First-principles data

LDA (VWN) run on ordered InSe0.5S0.5 (R3m) finished: calculated energy gap = 0.35 eV
LDA run on iron nickel boride (FeNiB) (Fmmm), -3% (010) biaxial strain, out-of-plane dimension fixed finished: calculated energy gap = 0.00 eV
RPBE run on YSc2GaN4 (P2/m) finished: calculated energy gap = 0.55 eV
GGA-PBE run on PbCd2S2Se (P3m1) finished: calculated energy gap = 1.17 eV
PBE0@PBE run on indium yttrium aluminum nitride (InYAl2N4) (P-42m) finished: calculated energy gap = 3.14 eV
PBE0@PBE run on demicheleite-(I) (BiSI) finished: calculated energy gap = 3.10 eV; vs observed: band gap = 1.63 eV (band-edge photoluminescence peak at room temperature)
rev-vdW-DF2 run on ordered Si1.5Ge0.5C (Imm2) finished: calculated energy gap = 0.00 eV
AM05 run on zirconium nickel silicide (ZrNiSi2) (Pmn21), -1.5% (010) biaxial strain, out-of-plane dimension fixed finished: calculated energy gap = 0.00 eV